Task: estimate the DFT (LDA) result for Ta₃Mn₂Fe in P4/mmm (same cell size and shape as V₃Mn₂Fe).
Answer: net magnetic moment μ 0.00 μB per atom

Q: What does DFT-HSE06 give for K₂CaMgF₆ in Fm3̄m?
A: The calculated direct gap Eg,dir is 8.978 eV.

Task: estimate the PET-OMat-S+D3(BJ) (machine-learned potential) result for Mg3ZnO4 in Pm-3m (at 20 GPa).
Answer: atomic volume 8.6 Å³ per atom

Task: estimate the optB88-vdW result for W2HfSi2C5 in P3m1.
Answer: atomic volume 12.6 Å³ per atom

Q: What does DFT-PBEsol give for HfPdGe in F4̄3m (remark: without LO-TO splitting)?
A: The ω_max(Γ) is 207 1/cm.

Task: estimate the DFT (LDA) result for BaCO3 in R32.
Answer: calculated direct gap Eg,dir 4.254 eV

Q: What does DFT (LDA) give for Fr₂KLuI₆ in Fm3̄m?
A: The Voigt-Reuss-Hill Poisson ratio ν_VRH is 0.353.

Q: What does DFT-r2SCAN give for MgCd₂S₃ in Immm (+3% [010]/[001] shear strain)?
A: The average nearest-neighbor distance is 2.660 Å, the shortest bond length from Mg to its first coordination sphere is 2.632 Å and the longest Mg bond length in the first coordination shell is 2.692 Å.

Task: estimate the PBEsol on HSE06 bands + SOC result for CaBe2As2 in P-3m1.
Answer: one-third of the trace of the electron mobility tensor at room temperature 79.71 cm² V⁻¹ s⁻¹, μe in the basal plane at room temperature 114.9 cm² V⁻¹ s⁻¹, μn (∥ c, T = 300 K) 9.383 cm² V⁻¹ s⁻¹, isotropically averaged hole mobility (T = 300 K) 370.1 cm² V⁻¹ s⁻¹, basal-plane hole mobility at room temperature 446.7 cm² V⁻¹ s⁻¹ and μh along c at room temperature 217.1 cm² V⁻¹ s⁻¹

Task: estimate the HSE12s result for NbCu₅ in Cmmm.
Answer: calculated bandgap energy 0.00 eV

When unstrained TiN (Fm-3m) is measured, the plasma energy is 7 eV.
Q: What does DFT-PBEsol give for titanium mononitride (TiN) (+1.2% [001]/[110] shear strain)?
A: The mean density of states in a window of roughly ±0.2 eV centred on EF is 0.400 states/eV per atom, the mean carrier speed at the Fermi energy is 7.322 10⁵ m/s, the directionally averaged bare plasma frequency is 7.920 eV, the mean ρ0 × λ over crystal directions is 5.931 10⁻¹⁶ Ω m², the energy relative to the unstrained structure is 0.750 meV per atom and the shear stress is 2.096 GPa.

Task: estimate the SevenNet-l3i5 (machine-learned potential) result for GaAuBi2 in R3m.
Answer: B0 41 GPa

Task: estimate the DFT-r2SCAN result for ordered Ge₀.₇₅Si₀.₂₅O₂ in Immm.
Answer: ΔHf -2.07 eV/atom

As measured, unstrained SnCu (P63/mmc) has a volume of 19.33 Å³/atom (diffraction).
Q: What does DFT-PBEsol give for NiAs-type SnCu ((101̄0) plane strained biaxially by -2.4%)?
A: The atomic volume is 17.9 Å³ per atom.

Task: estimate the PBEsol+U result for CdHgZn₂S₄ in R3m (uniaxial [112̄0] strain of -4.5%).
Answer: atomic volume 21.4 Å³ per atom

As measured, C (diamond II, Fd-3m) has a band gap of 5.47 eV.
Task: estimate the TASK result for lonsdaleite (carbon) in P6₃/mmc.
Answer: calculated bandgap energy 3.66 eV

Q: What does DFT-PBEsol give for AuSnSb2 in Cmmm?
A: The longest Au bond length in the first coordination shell is 2.941 Å.

In the lab, CdTe (F-43m) at ambient pressure shows a volume of 34.01 Å³/atom (diffraction).
Q: What does AM05 give for cadmium(II) telluride (CdTe) (pressurized to 1 GPa)?
A: The atomic volume is 34.3 Å³ per atom.

Task: estimate the DFT-PBEsol result for LuInSe2 in R3m (-1% biaxial strain in the (0001) plane).
Answer: lowest optical phonon frequency at Γ (imaginary shown as negative) 46.13 1/cm

Task: estimate the DFT-HSE06 result for LaYAg₂Te₄ in P2₁.
Answer: calculated bandgap energy 1.43 eV

Measurements on MnAlGe (P4/nmm) at ambient pressure find an ordered moment of 1.4 μB (powder, for Mn, neutron diffraction).
Task: estimate the HSEsol result for C38-type manganese aluminum germanide (pressurized to 20 GPa).
Answer: mean density of states in a window of roughly ±0.2 eV centred on EF 0.203 states/eV per atom, spin polarisation of the electronic states near the Fermi level 50.99 % and highest spin moment of any atom 2.608 μB

Task: estimate the r2SCAN+SOC result for CaMn₂As₂ in P3̄m1 (remark: not the ground state).
Answer: mean density of states in a window of roughly ±0.2 eV centred on EF 0.293 states/eV per atom, highest spin moment of any atom 4.365 μB and magnitude of the largest atomic orbital magnetic moment 0.006 μB

Q: What does DFT-HSE06 give for Mg₃BeP₂O in P4/mmm?
A: The D_calc is 2.221 g/cm^3, the average nearest-neighbor distance is 2.040 Å, the unit-cell parameter a is 3.671 Å, the c is 8.871 Å and the average P-site bond length (first coordination sphere) is 1.955 Å.

Q: What does DFT-PBEsol give for Ag₂SnGeBr₆ in R3?
A: The ΔHf is -0.62 eV/atom.

Task: estimate the MACE-MPA-0 (machine-learned potential) result for Au₅Ni in P4/mmm.
Answer: B0 139 GPa

In experiments on unstrained MoB (I41/amd), the volume is 10.23 Å³/atom (diffraction).
Q: What does HSEsol give for beta-MoB in Cmcm (+2.4% biaxial strain in the (100) plane)?
A: The atomic volume is 10.3 Å³ per atom.

Task: estimate the DFT-HSE06 result for K₂YBiS₄ in P2/m (uniaxial [100] strain of +2.25%).
Answer: calculated bandgap energy 2.85 eV

Q: What does PET-OMat-S (machine-learned potential) give for NbW₃Ni₂Al₆ in R3m?
A: The atomic volume is 14.2 Å³ per atom.

Task: estimate the rVV10 result for Ga3Al3TeSe2S3 in P31m.
Answer: effective mass of electrons 0.17 m₀

Q: What does EAM (force field) give for TaAgCu₄ in F4̄3m?
A: The B0 is 127 GPa.

Q: What does DFT-HSE06 give for HgGa₂Se₂ in R3̄m?
A: The calculated bandgap energy is 1.95 eV.

Task: estimate the DFT-HSE06 result for Pd2NiSi6 in P-3m1.
Answer: mean density of states in a window of roughly ±0.2 eV centred on EF 0.271 states/eV per atom